barium rhodium boride (BaRh2B2) in Fddd, orthorhombic; r2SCAN meta-GGA; boron electric field gradient (V_zz) 1.01 ×10²¹ V/m²; η_Q(B) 0.86; absolute value of eQV_zz/h at the boron nucleus 0.990 MHz; highest ν_NQR(B) 0.553 MHz
Fe2Ge3O8 in C2/m, monoclinic; r2SCAN+U; iron electric field gradient (V_zz) 17.9 ×10²¹ V/m²; η_Q(Fe) 0.20
pyrochlore praseodymium ruthenate; r2SCAN meta-GGA; average Bader volume of Pr 16.3 Å³; average Bader volume of Ru 11.3 Å³; average Bader volume of O 12.4 Å³
Er-Tl compound Er5Tl3 in I4/mcm, tetragonal; r2SCAN meta-GGA; DOS(E_F) 0.43 per eV per atom
La2Ni3AuSn4 in P-4m2; r2SCAN meta-GGA; ρλ figure of merit along the worst transport axis 20.0 ×10⁻¹⁶ Ω m²
Bi(SH)S in Pnma; r2SCAN+rVV10; bismuth electric field gradient (V_zz) -26.3 ×10²¹ V/m²; η_Q(Bi) 0.02; absolute value of eQV_zz/h at the bismuth nucleus 268 MHz; highest ν_NQR(Bi) 44.7 MHz; hydrogen electric field gradient (V_zz) 2.03 ×10²¹ V/m²; η_Q(H) 0.03
niobium gallium germanide (NbGaGe) in Cmcm, orthorhombic; r2SCAN meta-GGA; ρλ figure of merit along the worst transport axis 38.6 ×10⁻¹⁶ Ω m²
C18H18N2O8 in P-1, triclinic; r2SCAN+rVV10; H–O nearest-neighbor distance 0.99 Å; C–H nearest-neighbor distance 1.08 Å; C–O nearest-neighbor distance 1.22 Å; C–N nearest-neighbor distance 1.34 Å; shortest C–C bond length 1.38 Å
LaFeSiN in P4/nmm, tetragonal; r2SCAN meta-GGA; saturation magnetization 0.36 T; P(E_F) 65 %
Ca-Pt-Ga compound CaPtGa3 in Cmcm, orthorhombic; r2SCAN meta-GGA; reflectance at 450 nm 52 %; reflectance at 550 nm 59 %; reflectance at 633 nm 57 %; reflectance at 650 nm 57 %
Bi6ZrO8(PO4)2 in C2, monoclinic; r2SCAN meta-GGA; conduction-band effective mass 0.57 mₑ
Sr-Au-Zn-Al compound Sr2Au3ZnAl4 in P-4m2, tetragonal; r2SCAN meta-GGA; reflectance at 450 nm 60 %; reflectance at 550 nm 64 %; reflectance at 633 nm 66 %; reflectance at 650 nm 65 %
Pt-Cu-Al compound Pt2Cu5Al in Pbam, orthorhombic; r2SCAN meta-GGA; cell volume per atom 12.7 Å³ per atom
Pd-Pt-Bi compound PdPtBi2 in P-3m1, trigonal; r2SCAN meta-GGA; 4d-projected electron count per Pd site in the occupied bands 9.3; occupied Pd 4d band center relative to the Fermi level -3.07 eV; 5d-projected electron count per Pt site in the occupied bands 9.1; occupied Pt 5d band center relative to the Fermi level -3.39 eV; 6s-projected electron count per Bi site in the occupied bands 1.8; occupied Bi 6s band center relative to the Fermi level -11.11 eV
Sr-Cu-Sn compound Sr3Cu8Sn4 in P63mc, hexagonal; r2SCAN meta-GGA; cell volume per atom 19.6 Å³ per atom
YScPt2Ga2 in P-3m1; r2SCAN meta-GGA; gallium electric field gradient (V_zz) 15.1 ×10²¹ V/m²; η_Q(Ga) 0.00; absolute value of eQV_zz/h at the gallium nucleus 62.2 MHz; highest ν_NQR(Ga) 31.1 MHz
barium gold silicide (Ba2AuSi3) in Fmmm, orthorhombic; r2SCAN meta-GGA; 5p-projected electron count per Ba site in the occupied bands 6.0; occupied Ba 5p band center relative to the Fermi level -13.71 eV; 5d-projected electron count per Au site in the occupied bands 9.7; occupied Au 5d band center relative to the Fermi level -5.12 eV; 3p-projected electron count per Si site in the occupied bands 3.4; occupied Si 3p band center relative to the Fermi level -2.85 eV
Cr8Co in I4/mmm; r2SCAN meta-GGA; ⟨q_Bader⟩(Cr) 0.09 e; ⟨q_Bader⟩(Co) -0.73 e
Hf9Mo4Fe in P63/mmc; r2SCAN meta-GGA; iron electric field gradient (V_zz) 6.13 ×10²¹ V/m²; η_Q(Fe) 0.00
Cs2ZnVS4 in Fddd; r2SCAN+rVV10; V–S nearest-neighbor distance 2.22 Å; Zn–S nearest-neighbor distance 2.33 Å; Cs–S nearest-neighbor distance 3.55 Å
scandium magnesium carbide (Sc3MgC) in P63/mmc, hexagonal; r2SCAN meta-GGA; scandium 3d density of states at the Fermi energy per eV per scandium atom 0.46; carbon 2p density of states at the Fermi energy per eV per carbon atom 0.057
TiSe2 (titanium diselenide) in R-3m, rhombohedral; r2SCAN+rVV10; free-carrier plasma frequency 1.82 eV; root mean square (RMS) electron velocity on the Fermi surface 3.92 ×10⁵ m/s; bulk resistivity × electron mean free path 66.4 ×10⁻¹⁶ Ω m²; lowest Drude plasma frequency 0.62 eV; maximum plasma energy ħω_p 2.18 eV; figure of merit ρλ along the optimal transport axis 48.1 ×10⁻¹⁶ Ω m² [expt.: TiSe2 (P-3m1): plasma energy 0.992 eV (single crystal, in the basal plane, 300 K, Drude-Lorentz fit to infrared reflectance)]
lithium chromium fluoride (Li5CrF8) in Cmmm, orthorhombic; r2SCAN+U; DOS effective mass m_d* of the conduction band 6.5 mₑ; effective density of states for electrons at T = 300 K 4.1e+20 cm^-3; energy separation to the next conduction band of the same spin 0.02 eV; energy separation to the opposite-spin conduction band minimum 0.67 eV; effective mass of a hole (m*_h) 36 mₑ; density-of-states mass m_d* for holes 20 mₑ
AgIrAsO6 in P-31c, trigonal; HSE06 hybrid DFT; maximum absolute local magnetic moment on Ir (atomic-sphere integration) 1.02 Bohr magnetons; maximum absolute local magnetic moment on O (atomic-sphere integration) 0.18 Bohr magnetons